GGA-PBEsol predicts that Ag2InGaO4 (space group P-31m) has an average electron effective mass of 0.30 m_e.

HSE06 hybrid DFT gives cubic TiS2 (space group Fd-3m) (remark: doubtful: it includes the strain energy of another functional's geometry) a formation energy per atom of -1.42 eV atom⁻¹. Experiment gives TiS2 (hexagonal, P-3m1) a formation enthalpy of -407.1 kJ/mol (298 K).

HSE06 hybrid DFT gives Ag₂BrF₃Pd (space group Amm2, no. 38) (at the lattice parameters of K₂PdF₃Br) a theoretical band gap of 2.29 eV.

r2SCAN meta-GGA predicts that CaCu₂O₆Zn₃ (space group P31m, no. 157) has an elastic modulus C13 of 108.7 GPa, an elastic modulus C33 of 199.9 GPa, an elastic modulus C44 of 7.16 GPa, a largest atomic spin magnetic moment of 0.630 μB, a Poisson's ratio (Voigt–Reuss–Hill average) of 0.444 and an isotropic aggregate VP of 5.472 km s⁻¹.

PBEsol+DMFT gives NiP₃Si₂ (space group Imm2, no. 44) a maximum PM-phase persistent d-shell moment of 0.089 μB, an instantaneous d-shell moment (maximum over sites) of 0.982 μB and a ratio of the quasiparticle effective mass to the band mass of 1.252.

vdW-DF-cx+U gives Y2C (space group R-3m) a V/N of 22.3 Å^3/atom. In the lab, it shows a volume of 22.71 Å³/atom (diffraction).

GGA-PBEsol gives CeRu2As2 (space group I4/mmm) (+1% biaxial strain in the (001) plane) (remark: doubtful) an average DOS within approximately ±0.2 eV of the Fermi level of 1.884 states/eV per atom.

GGA-PBEsol gives Ag₃Au₄Mn₂ (space group C2/m, no. 12) a V/N of 16.2 Å^3/atom.